1. rhombohedral Mg3MnSe2Te2 (#160): TM (remark: not the ground state) V/N 28.8 Å^3/atom
2. rhombohedral Ba2LaRuO6 (#148), +1% strain applied along the [0001] axis: hybrid DFT (HSE06) (remark: not the ground state) V/N 15.6 Å^3/atom [measured: unstrained Ba2LaRuO6 (P-1): volume = 15.59 Å³/atom (diffraction)]